Computed values

Ti3TlN in Cmcm was studied in r2SCAN, where its average volume per atom equals 15.2 Å³/atom.
Within r2SCAN, the (0001) surface of Y6IrO12 in R-3 is found to have an E$_{surf}$ of 0.91 J m⁻².
tetragonal PtZn$_{3}$ in I4/mmm, #139 was studied in r2SCAN, where its total magnetic moment per atom equals 0.00 μ_B/atom.
Within r2SCAN, monoclinic ordered PbZr$_{0.4}$Ti$_{0.6}$O$_{3}$ in Cm, #8 is found to have a crystal density of 7.84 g/cc, an E$_{compound}$ − E$_{competing}$ phases of 20 meV/atom and a cohesive energy of the solid of 5.89 eV atom⁻¹.
Ca3ZnTe4 in P-43m was studied in r2SCAN+rVV10, where its theoretical direct band gap equals 2.16 eV.
Experiment gives PbBi2Te4 (R-3m) a band gap of 0.23 eV (an indirect gap, at 17 K, by angle-resolved photoemission, on a single crystal). rucklidgeite (PbBi2Te4) in R-3m was studied in HSE06, where its theoretical E$_{gap}$ equals 0.94 eV.
Cu2HfTe3 in C2/m was studied in r2SCAN, where its ΔE$_{f}$ equals -0.56 eV atom⁻¹.
Within r2SCAN+rVV10, tetragonal Ni$_{7}$InAs$_{2}$ in I4/mmm, #139 is found to have a ΔE$_{f}$ of -0.18 eV atom⁻¹.
Sc2CrC3 in Pbam was studied in r2SCAN, for the best-conducting or the mean polarisation (remark: above a zero of ε1 at 1.79 eV that is too damped to count), where its first plasmon energy E$_{p}$ (best-conducting or mean polarisation) equals 14.92 eV.
orthorhombic Li$_{2}$CoSiO$_{4}$ in Pna2$_{1}$, #33 was studied in r2SCAN+U, with HSE06's ε∞, where its frequency of the highest optical mode at the Γ point (LO–TO splitting included) equals 1013 cm-1.
orthorhombic HgSnS$_{3}$ in C222$_{1}$, #20 was studied in r2SCAN, where its ΔE$_{f}$ equals -0.33 eV atom⁻¹.
Within r2SCAN+U, Li4Ni3Ti5O16 in P2/m is found to have a theoretical direct band gap of 1.60 eV.
tetragonal Ir$_{4}$Cu in I4/m, #87 was studied in r2SCAN, where its ΔE$_{f}$ equals 0.05 eV atom⁻¹.
Within r2SCAN, a (0001)-oriented surface of trigonal BaBi$_{2}$O$_{6}$ in P$\bar{3}$1m, #162 (remark: perhaps lowered by a distortion) is found to have an E$_{surf}$ of 1.48 J m⁻².
Within r2SCAN, the (100) surface of Cs2GeTe4 in Pnma is found to have an E$_{surf}$ of 0.18 J m⁻².
Within the Boltzmann equation for a metal (r2SCAN, scaled by Ziman's formula, with PBEsol's spin-orbit correction), orthorhombic ScHf$_{3}$N in Pmn2$_{1}$, #31 is found to have a ρ$_{ph}$(77 K) from Ziman's formula (r2SCAN, with any SOC correction) of 19.88 μΩ cm.
In experiments on GeSe2 (amorphous), the optical gap is 2.2 eV (optical absorption). cristobalite-like GeSe2 in I-42d was studied in HSE06, where its theoretical E$_{gap}$ equals 2.37 eV.
chalcopyrite BeSiSb$_{2}$ was studied in HSEsol, where its total magnetic moment per atom equals 0.00 μ_B/atom.
tetragonal KAu$_{3}$In$_{4}$ in P4/mmm, #123 was studied in r2SCAN, where its crystal density equals 9.01 g/cc, its E$_{compound}$ − E$_{competing}$ phases equals 22 meV/atom, its cohesive energy of the solid equals 2.92 eV atom⁻¹ and its electronic DOS g(E$_{F}$) equals 0.39 per eV per atom.
Within r2SCAN, cubic InTi$_{4}$S$_{8}$ in F$\bar{4}$3m, #216 is found to have an average volume per atom of 20.3 Å³/atom.
Within r2SCAN, Reuss's bound at 300 K, tetragonal BaLaCuO$_{2}$(BO$_{3}$) in P4bm, #100 is found to have a r2SCAN-calculated K$_{Reuss}$ at 300 K of 105.3 GPa.
Within r2SCAN, tetragonal KInSe$_{2}$ in I$\bar{4}$2d, #122 is found to have a ΔE$_{f}$ of -1.08 eV atom⁻¹.
Within r2SCAN, cubic Lu$_{2}$Sn$_{2}$O$_{7}$ in Fd$\bar{3}$m, #227 is found to have an average volume per atom of 12.4 Å³/atom.
Within r2SCAN+rVV10, orthorhombic HfSe$_{5}$ in Cmcm, #63 is found to have a total magnetic moment per atom of 0.00 μ_B/atom.
tetragonal Ru$_{4}$Al$_{3}$B$_{2}$ in P4/mmm, #123 was studied in r2SCAN, where its theoretical E$_{gap}$ equals 0.00 eV.
tetragonal Cu$_{2}$MgSiSe$_{4}$ in I$\bar{4}$2m, #121 was studied in r2SCAN, Reuss's bound at 300 K, where its r2SCAN-calculated K$_{Reuss}$ at 300 K equals 63.7 GPa.
The (111) surface of Ni6SiAs in P4/mmm (no spin) was studied in r2SCAN, where its E$_{surf}$ equals 1.85 J m⁻².
K3GdI6 in P21/c was studied in r2SCAN, where its average volume per atom equals 44.9 Å³/atom.
A (0 1 3)-oriented surface of orthorhombic W$_{2}$FeB$_{2}$ in Immm, #71 was studied in r2SCAN, where its electron work function equals 4.73 eV.
Within the Bethe-Salpeter equation (on r2SCAN's bands), alpha-Bi2O3 in P21/c is found to have a Bethe-Salpeter binding energy E$_{b}$ of the first singlet exciton of 0.257 eV, a first bright exciton energy above S$_{1}$ of 0.000 meV and an energy of the first non-dark singlet exciton relative to the lowest singlet of 0.000 meV.
Within r2SCAN, trigonal MnCoGa in P3m1, #156 is found to have a ΔE$_{f}$ of -0.19 eV atom⁻¹.
orthorhombic Ba$_{2}$Nb$_{2}$TeO$_{10}$ in Pbca, #61 was studied in r2SCANh, where its theoretical direct band gap equals 4.89 eV, its theoretical band gap in the presence of spin-orbit coupling equals 4.86 eV, its crystal density equals 5.53 g/cc and its E$_{compound}$ − E$_{competing}$ phases equals -35 meV/atom.